Calculated properties

| Formula | Space group | Method | Calculated bandgap energy [eV] | measured |
|---|---|---|---|---|
| Al4LaNaSi4 | P4/mmm | DFT (r2SCAN) | 0.0 | - |
| cubic SrF2 | - | hybrid DFT (HSE06) | 9.1 | - |
| BePO2N | Cm | hybrid DFT (HSE06) | 7.2 | - |
| SiC | Pbca | GW (G0W0@r2SCAN) | 3.7 | SiC (α, P63mc): band gap 3.03 eV (0 K, indirect) |
| NbTa3Tl2O11 | C2/c | hybrid DFT (HSE06) | 2.9 | - |
| V2Al2S5 | R3m | hybrid DFT (HSE06) | 1.8 | - |
| AuAgSb2Te2 | Cc | hybrid DFT (HSE06) | 0.6 | - |
| β-SrSi2 | I4_1/amd | DFT (r2SCAN) | 0.0 | SrSi2 (SrSi2 type, P4332): band gap 0.04 eV (thermal gap from carrier density at 180-300 K, Hall carrier density) |
| OF7P | P2_1 | hybrid DFT (HSE06) | 5.9 | - |
| GaZnEuSi5As2 | P-3m1 | hybrid DFT (HSE06) | 0.5 | - |
| SnRhLa | P-62m | DFT (r2SCAN) | 0.0 | band gap 0 eV (a metal, no gap) |
| Ta2CaLiO4F | P-6c2 | hybrid DFT (HSE06) | 2.5 | - |
| As4S3 | R3m | DD-r2SCANH with spin-orbit coupling | 3.0 | - |
| Sn23O44 | P2/m | hybrid DFT (HSE06) | 0.2 | - |
| CdMgSb4 | F222 | hybrid DFT (HSE06) | 1.1 | - |
| ZrCuPS | P3m1 | hybrid DFT (HSE06) | 0.5 | - |